- LaH$_2$I (space group P-3m1, trigonal), +3.6% shear strain between [11-20] and [0001]: rVV10 energy relative to the unstrained cell 0.799 meV/atom, shear stress 0.305 GPa
- MgLaCu$_2$Ge$_2$ (space group P-3m1, trigonal): TM (remark: doubtful: it includes the strain energy of another functional's geometry) energy of formation -0.52 eV per atom
- KCsLi$_2$S$_2$ (space group P4mm, tetragonal): PET-MAD-S 1.6 (machine-learned potential) lowest optical phonon at the zone centre (negative if imaginary) 76.16 cm⁻¹, mean lattice thermal conductivity at 300 K 1.834 W/(m K), lattice thermal conductivity across the c axis at 300 K 2.323 W/(m K), lattice thermal conductivity along the c axis at 300 K 0.857 W/(m K), mean lattice thermal conductivity at 300 K with a single isotope of each element 1.843 W/(m K)
- MoCuAl$_4$ (space group I4/mmm, tetragonal): LDA (remark: without LO-TO splitting) top optical phonon 421 cm⁻¹
- TaNbAl6 (space group P4/mmm), on the lattice of TaNbW6: r²SCAN density of states within about 0.2 eV of the Fermi level 0.998 states/eV per atom
- Sc$_2$YAlN$_4$ (space group P3m1, trigonal): r²SCAN volume 13.9 Å³ per atom
- ordered Ga$_{0.6}$Al$_{0.4}$As (space group I-4m2, tetragonal): DSH calculated smallest direct gap 2.008 eV [measured: Ga0.6Al0.4As (alloy, F-43m): band gap = 1.92 eV (film, 296 K, band-edge photoluminescence peak energy, composition by AES)]
- 2H-MoTe2 (space group P63/mmc), +1% uniaxial strain along [11-20]: r²SCAN+rVV10 volume 25.9 Å³ per atom [measured: unstrained MoTe2 (P63/mmc): volume = 24.96 Å³/atom (diffraction)]
- HfMn$_2$Cu$_2$Zn (space group Imm2, orthorhombic): MACE-MPA-0 (machine-learned potential) volume 13.7 Å³ per atom
- MoPd3 (space group R-3m), +6.75% shear strain between [1-100] and [11-20]: OFR2 density of states within about 0.2 eV of the Fermi level 0.956 states/eV per atom, mean Fermi velocity 4.135 10⁵ m/s, energy relative to the unstrained cell 9.497 meV/atom, shear stress 3.477 GPa
- Pd$_3$Si$_2$ (space group R-3m, rhombohedral): WC density of states within about 0.2 eV of the Fermi level 0.470 states/eV per atom
- stannite SnHgCu2Te4: GGA-PBEsol volume 29.5 Å³ per atom